Computed values

Crystal, Space group, Case, Functional, Remark, Result, observed
SnMgS2, "P4mm, #99", -, HSE06@PBE, -, calculated lowest direct bandgap 1.806 eV, -
rock-salt rubidium chloride, "Fm-3m, #225", -, MS2, -, calculated E_gap 5.60 eV, band gap 8.2 eV (NaCl type)
SiGe, Imm2, +2% biaxial strain in the (001) plane, B3PW91, "doubtful: the step to a band edge, which was taken from another method's bands, may not hold here", calculated E_gap 1.02 eV, "Si0.5Ge0.5 (alloy, amorphous): optical gap 1.43 eV (film, hydrogenated a-Si,Ge:H, about 50 at.% Ge, magnetron sputtered, Tauc plot)"
Ge2SSe3, "C2, #5", -1% (100) biaxial strain, GGA-PBE, -, lattice constant a 11.15 Å; lattice parameter b 6.007 Å; lattice parameter c 5.886 Å; theoretical density 4.050 g/cc; mean NN distance 2.330 Å; d_min(Ge–first shell) 2.262 Å, -
VPd3Ni2SiGe2, "Pm, #6", -1.2% (001) biaxial strain, revPBE, -, electronic density of states near the Fermi level (within about 0.2 eV) 0.612 states/eV per atom; spin polarization near EF -14.38 %; highest spin moment of any atom 1.275 Bohr magnetons, -
In4GaAlN6, "P3m1, #156", -, r²SCAN, -, VRH shear modulus G 66.29 GPa; Young's modulus (Voigt–Reuss–Hill average) 174.1 GPa; elastic modulus C11 245.2 GPa; elastic modulus C12 109.8 GPa; elastic modulus C13 100.1 GPa, -
CaAl2HfO6, "Imm2, #44", -, LDA, -, enthalpy of formation -3.72 eV/atom, -
CoVN2, R-3m, -, MACE-MPA-0 (machine-learned potential), without LO-TO splitting, highest optical phonon frequency at Γ 352 cm^-1, -
Li6SiWTe8, "P-42m, #111", "biaxially strained by +1.6% in the (001) plane, cell otherwise fixed", r2SCAN+rVV10, -, calculated E_gap 0.00 eV, -
Cd3Hg2S2Te3, Cm, +1.5% biaxial strain in the (001) plane, Stillinger-Weber (force field), -, "strain energy 2.965 meV/atom; average in-plane normal stress (+ tensile, − compressive) 1.047 GPa", -
GeSiO4, "P21/c, #14", [100] axis strained uniaxially by +1%, rigid-ion Morse (force field), -, atomic volume 8.9 Å^3/atom, -
W2S3Te, "Imm2, #44", [100] axis strained uniaxially by +0.5%, PET-OMat-S+D3(BJ) (machine-learned potential), -, strain energy 0.262 meV/atom; uniaxial stress σ (positive in tension) 0.838 GPa, -
In3Sb, "Pmm2, #25", -, LDA, -, distance from In to its farthest first-shell neighbor 3.475 Å, -
Sr3AsBi, Pm-3m, at 1.5 GPa, r²SCAN, -, atomic volume 38.3 Å^3/atom, -
hexagonal close-packed sodium, -, -, PET-MAD-S 1.6 (machine-learned potential), -, atomic volume 37.8 Å^3/atom, "volume 37.81 Å³/atom (5 K, diffraction)"
delafossite PdCoO2, "R-3m, #166", -, GGA-PBEsol, doubtful, electronic density of states near the Fermi level (within about 0.2 eV) 0.188 states/eV per atom, -